{"compound": "CuC4N2H4Cl2", "space_group": "C2/m", "method": "rVV10", "average volume per atom [A^3/atom]": 12, "experiment": "volume 11.66 Å³/atom (293 K, diffraction)"}
{"compound": "NiRh2Ti", "space_group": "P4/mmm", "system": "Pd dopant on a Ni site, 1 in 8", "method": "DFT-LDA", "remark": "doubtful: it includes the strain energy of another functional's geometry", "substitution energy E_sub [eV]": 0.0}
{"compound": "Pt3In", "space_group": "P63/mmc", "method": "DFT-LDA", "near-Fermi-level density of states (DOS, window half-width ≈ 0.2 eV) [states/eV per atom]": 0.852}
{"compound": "InCuY4", "space_group": "P2_1/m", "system": "Sr dopant on an Y site (12-fold site), 1 in 16", "method": "PET-OMat-S (machine-learned potential)", "substitution energy E_sub [eV]": 0.4}
{"compound": "NiCoRu", "space_group": "Pmm2", "method": "MACE-MPA-0 (machine-learned potential)", "minimum optical phonon frequency ω_min at the Γ point (imaginary modes negative) [cm^-1]": 94.72}
{"compound": "1T-HfTe2", "space_group": "P-3m1", "system": "Zn dopant on a Hf site, 1 in 9", "method": "OFR2", "remark": "doubtful: it includes the strain energy of another functional's geometry", "substitution energy E_sub [eV]": 3.1}
{"compound": "enargite-type Cu3PS4", "system": "Al dopant on a P site, 1 in 4", "method": "GGA-PBEsol", "substitution energy E_sub [eV]": -1.4}
{"compound": "Ga2Sc5Te", "space_group": "Fmmm", "system": "neutral Sc monovacancy (12-fold site), 32-atom cell, from the pure elements", "method": "PET-OMAD-S (machine-learned potential)", "E_form [eV]": 1.8}
{"compound": "TaCoNiAl", "space_group": "F-43m", "system": "Nb substituting for Ta, 1 in 8", "method": "GGA-PBEsol", "substitution energy E_sub [eV]": 0.1}
{"compound": "AlFrGe", "space_group": "P4/nmm", "system": "Si dopant on a Ge site, 1 in 8", "method": "r²SCAN", "remark": "doubtful", "near-Fermi-level density of states (DOS, window half-width ≈ 0.4 eV) [states/eV per atom]": 0.144}
{"compound": "Pt2Au2Cu3", "space_group": "P-1", "method": "GGA-PBEsol", "remark": "doubtful: it relaxed to a cell whose proportions differ from the given one's by over 8%", "enthalpy of formation [eV per atom]": 0.0}
{"compound": "AlNi2Pt6", "space_group": "C2/m", "method": "r2SCAN+rVV10", "near-Fermi-level density of states (DOS, window half-width ≈ 0.2 eV) [states/eV per atom]": 0.650, "spin polarization near the Fermi level [%]": -30.50, "largest local magnetic moment (spin contribution) [Bohr magnetons]": 0.972}